Calculated properties

With DFT-PBEsol, we obtain for InBNP (space group P3m1) a volume of 13.7 Å³/atom.
With HSE06@PBE, we obtain for In₄S₅Se (space group C2) (uniaxial ε_[100] = +1%, ε_⊥ = 0) (remark: doubtful: the step to a band edge, which was taken from another method's bands, may not hold here) a calculated band gap of 1.23 eV.
With DFT-PBE, we obtain for TiNbC₂ (space group P4/mmm) a density of states within about 0.2 eV of the Fermi level of 0.326 states/eV per atom and a mean Fermi velocity of 6.173 10⁵ m/s.
With DFT-r2SCAN, we obtain for YSc2In2N5 (space group Imm2) (-1% biaxial strain in the (001) plane) a mean electron effective mass of 0.32 m_e.
With DFT-PBEsol, we obtain for BaAl₄ (space group I4/mmm) a density of states within about 0.2 eV of the Fermi level of 0.276 states/eV per atom.
Calculations on Ba₂SiN₂Cl₂ (space group C2/m) with DFT-PBE yield a lowest optical phonon at the zone centre (negative if imaginary) of 69.48 cm⁻¹, a mean electronic relative permittivity of 3.503 and a long-wavelength refractive index (mean over directions) of 1.872.
Calculations on CoNi₂Si₆ (space group Immm) (under 2.5 GPa) with SevenNet-0 (machine-learned potential) yield a volume of 13.0 Å³/atom.
With DFT-PBEsol, we obtain for BaB₂S₄ (space group Cc) (+1.2% (100) biaxial strain) a mean electron effective mass of 1.12 m_e.
With PET-MAD-S 1.6 (machine-learned potential), we obtain for Ta₄VCN₄ (space group Cm) a bulk modulus of 284 GPa.
Calculations on ZrVC₂ (space group C2/m) (uniaxial ε_[100] = +1.6%, ε_⊥ = 0) with RPBE yield a density of states within about 0.2 eV of the Fermi level of 0.469 states/eV per atom.
With DFT-PBEsol, we obtain for ReMoO₆ (space group P4mm) (+2% uniaxial strain parallel to [100]) a density of states within about 0.2 eV of the Fermi level of 0.165 states/eV per atom and a uniaxial stress, positive in tension of 4.314 GPa.
With DFT-PBEsol, we obtain for Ti₃NbO₈ (space group P4̄m2) a density of 5.120 g/cm³, a mean distance to the nearest neighbour of 1.922 Å, a lattice constant a of 3.410 Å, a lattice constant c of 10.16 Å and a mean distance from the Ti site to its 4 nearest neighbours of 1.927 Å.
Calculations on ThHg₂ (space group P6₃/mmc) with MACE-MPA-0 (machine-learned potential) (remark: doubtful: it relaxed to a cell whose proportions differ from the given one's by over 8%) yield an elastic constant C44 of 36.22 GPa, a Poisson's ratio (Hill average) of 0.323, a longitudinal speed of sound in a polycrystal of 2.924 km/s, a transverse speed of sound in a polycrystal of 1.496 km/s and an elastic Debye temperature of 169.1 K.
Calculations on In₂GaP₃ (space group Cm) (ordered Cm structure) with PBE+D3 yield a mean electron effective mass of 0.09 m_e.
Calculations on chalcopyrite MgSiN2 (space group I-42d) (-1.2% biaxial strain in the (001) plane) with DFT-PBEsol yield a lowest optical phonon at the zone centre (negative if imaginary) of 304.1 cm⁻¹.
With DFT-PBE, we obtain for InGa₆ScN₈ (space group P4̄2m) a volume of 12.6 Å³/atom.
With DFT-PBEsol, we obtain for CdHgSTe (space group P4/mmm) (under 1.5 GPa) a volume of 23.4 Å³/atom.
Calculations on La₃Ti₃Al₂C₂ (space group P4mm) with PET-OMat-S (machine-learned potential) yield a formation energy of -0.19 eV/atom.
Calculations on MgSn₃O₄ (space group Cm) (-1.2% uniaxial strain parallel to [001]) with PBE+D3(BJ) yield a lattice constant b of 4.376 Å, a lattice constant c of 11.36 Å, a density of 5.830 g/cm³, a mean distance to the nearest neighbour of 2.097 Å, a shortest distance from O to its first shell of neighbours of 1.967 Å and a longest distance from O to its first shell of neighbours of 2.747 Å.
Calculations on a two-dimensional crystal of WS₂ (+4.5% uniaxial strain along the shortest lattice vector) with DFT (LDA) yield an ionization energy of 5.78 eV.
With DFT-PBE, we obtain for AlCu (space group Pm3̄m) a volume of 13.5 Å³/atom. As measured, AlCu (C2/m) has a volume of 14.03 Å³/atom (diffraction).
Calculations on PdNi5GeSi5 (space group Pmm2) with LAK yield a calculated band gap of 0.00 eV.
Calculations on Co₂Al₅ (space group P6₃/mmc) (+1.5% (0001) biaxial strain) with DFT-r2SCAN yield a strain normal to the (0001) plane of -0.704 %.
With DFT-PBEsol, we obtain for Hf₂ZrSe₆ (space group Immm) a volume of 22.4 Å³/atom.
With GFN1-xTB (tight binding), we obtain for GaAl2P2As (space group Imm2) (remark: without LO-TO splitting) a highest zone-center phonon frequency of 397 cm-1.
With DFT-PBE, we obtain for Sc₂AlN₃ (space group C2/m) a density of 4.140 g/cm³, a mean distance to the nearest neighbour of 2.142 Å, a lattice constant a of 16.10 Å, a lattice constant b of 3.101 Å, a lattice constant c of 5.407 Å and a β of the conventional cell of 109.2 °.
Calculations on Al₂NP (space group P3m1) (under 1.5 GPa) with DFT (LDA) yield a lattice constant a of 3.432 Å, a lattice constant c of 17.07 Å, a density of 2.830 g/cm³, a mean distance to the nearest neighbour of 2.020 Å, a shortest distance from N to its first shell of neighbours of 1.861 Å and a longest distance from N to its first shell of neighbours of 2.035 Å.
Calculations on HfNbNi₂ (space group P4/mmm) with DFT-PBEsol yield a mean Fermi velocity of 3.135 10⁵ m/s.
With PW91, we obtain for ZrNbCN (space group P4mm) (+3% uniaxial strain parallel to [001]) a calculated band gap of 0.00 eV.
With DFT-PBE, we obtain for Ag2S (space group Fm-3m) (remark: doubtful: it includes the strain energy of another functional's geometry) a formation energy of 0.03 eV/atom. Experimentally, Ag2S (α orthorhombic, P21/c) has a formation enthalpy of -32.59 kJ/mol (298.15 K).
With DFT-PBE, we obtain for Pb₅Se₂Te₃ (space group R3m) a calculated smallest direct gap of 0.930 eV.
With DFT-PBE, we obtain for ZrRe₂ (space group P6₃/mmc) a formation energy of -0.37 eV/atom.